Q: What does BEEF-vdW give for the ytterbium silver germanide YbAgGe (P-62m, #189)?
A: The formation energy per atom is -0.4 eV/atom.

Q: What does HSE06+D3 give for NaCl-type ThS?
A: The formation energy per atom is -2.1 eV/atom.
Measurements on it find a formation enthalpy of -94.5 kcal/mol (single crystal, 298 K).

Q: What does r²SCAN+rVV10 give for rock-salt VO (Fm-3m, #225)?
A: The formation energy per atom is -2.3 eV/atom.
In the lab, it shows a formation enthalpy of -2.18 eV/atom (NaCl type).

Task: estimate the LDA result for NaAsS2 (P21/c, #14).
Answer: formation energy per atom -0.6 eV/atom

Q: What does HSE06 give for KV4O10 (Cmcm)?
A: The formation energy per atom is -2.4 eV/atom.

Q: What does r2SCAN give for orthorhombic Mo2C?
A: The formation energy per atom is -0.1 eV/atom.
Measurements on it find a formation enthalpy of -52.3 kJ/mol (orthorhombic, 298 K).

Task: estimate the optB88-vdW result for monoclinic Li2CO3.
Answer: formation energy per atom -2.1 eV/atom
Experimentally, it has a formation enthalpy of -289.7 kcal/mol (298 K).

Q: What does PBEsol give for In4(P2S6)3 (P21/c)?
A: The formation energy per atom is -0.4 eV/atom.

Q: What does B3LYP give for Ba2V4Te3O18 (C2/c, #15) (remark: it relaxed far from the starting structure)?
A: The formation energy per atom is -2.3 eV/atom.

Q: What does HSE06+D3 give for antifluorite K2O?
A: The formation energy per atom is -1.2 eV/atom.
Experiment gives it a formation enthalpy of -361.5 kJ/mol (298 K).

Task: estimate the revTPSS result for NASICON-type RbTi2(PO4)3.
Answer: formation energy per atom -2.6 eV/atom

Task: estimate the r²SCANh result for D03-ordered Fe3Al.
Answer: formation energy per atom -0.1 eV/atom
Measurements on Fe3Al (Fm-3m) find a formation enthalpy of -78 kJ/mol, or -0.202 eV/atom (assessed experimental data).

Task: estimate the B3LYP result for B2 ZrCo (Pm-3m, #221).
Answer: formation energy per atom -0.4 eV/atom
In the lab, it shows a formation enthalpy of -71.6 kJ/mol (298 K, direct synthesis calorimetry).

Task: estimate the r²SCAN+rVV10 result for LaOBr (P4/nmm).
Answer: formation energy per atom -3.3 eV/atom

Q: What does BLYP give for Ba2ZnV2O8 (P21/c)?
A: The formation energy per atom is -2.8 eV/atom.

Task: estimate the PBE result for Y3Fe5O12 (Ia-3d).
Answer: formation energy per atom -2.2 eV/atom
When Y3Fe5O12 (Ia-3d) is measured, the formation enthalpy is -4980 kJ/mol (cubic garnet, powder, 298 K, oxide melt drop solution calorimetry).

Q: What does RPBE give for clathrate-I Ba4Au3Ge20?
A: The formation energy per atom is -0.3 eV/atom.

Task: estimate the rVV10 result for wurtzite MgTe (P63mc, #186).
Answer: formation energy per atom -0.9 eV/atom
Experimentally, it has a formation enthalpy of -209.2 kJ/mol, or -1.084 eV/atom (wurtzite, 298 K).

Q: What does LDA give for CaMn2O4 marokite?
A: The formation energy per atom is -2.3 eV/atom.

Q: What does r²SCAN+rVV10 give for the platinum telluride PtTe (R-3m, #166)?
A: The formation energy per atom is -0.4 eV/atom.

Q: What does r2SCAN give for hexagonal ReB2 (P63/mmc, #194)?
A: The formation energy per atom is -0.5 eV/atom.

Q: What does r²SCAN+rVV10 give for antifluorite Li2Te?
A: The formation energy per atom is -1.2 eV/atom.
Measurements on it find a formation enthalpy of -85 kcal/mol (298 K).

Q: What does PBE give for rutile-type CrO2?
A: The formation energy per atom is -1.9 eV/atom.
When CrO2 (P42/mnm) is measured, the formation enthalpy is -598 kJ/mol (298 K).

Q: What does r2SCAN give for MnP-type PtGe (Pnma, #62)?
A: The formation energy per atom is -0.5 eV/atom.
As measured, it has a formation enthalpy of -91 kJ/mol (by direct synthesis calorimetry).

Task: estimate the PBE+D3 result for ZrO2 (P42/nmc).
Answer: formation energy per atom -3.5 eV/atom
Measurements on ZrO2 (phase not stated) find a formation enthalpy of -1097.5 kJ/mol (single crystal, 298.15 K, combustion calorimetry).

Task: estimate the HSE06+D3 result for Bi2Ge3O9 (P63/m).
Answer: formation energy per atom -1.6 eV/atom

Task: estimate the r²SCAN+D3 result for intermetallic CaMg2Bi2 (P-3m1, #164).
Answer: formation energy per atom -0.7 eV/atom

Task: estimate the r²SCAN, corrected for spin-orbit coupling result for half-Heusler HfNiSn (F-43m).
Answer: formation energy per atom -0.7 eV/atom

Q: What does PBEsol give for Th7Rh3 (P63mc)?
A: The formation energy per atom is -0.5 eV/atom.
In the lab, Th7Rh3 (P63mc) shows a formation enthalpy of -757.3 kJ/mol (hexagonal, 298 K).

Task: estimate the MACE-MPA-0 (a learned potential that was trained on PBE), at its own relaxed structure and not DFT's result for C14 ZrAl2.
Answer: formation energy per atom -0.5 eV/atom
In experiments on ZrAl2 (P63/mmc), the formation enthalpy is -0.5079 eV/atom (298.15 K, value recommended from a review of earlier thermodynamic measurements).

Task: estimate the rev-vdW-DF2 result for Ca3Fe2Si3O12 garnet.
Answer: formation energy per atom -2.7 eV/atom
As measured, it has a formation enthalpy of -5771 kJ/mol (andradite, 298 K).

Task: estimate the r²SCANh result for layered perovskite Sr2RuO4 (I4/mmm).
Answer: formation energy per atom -2.4 eV/atom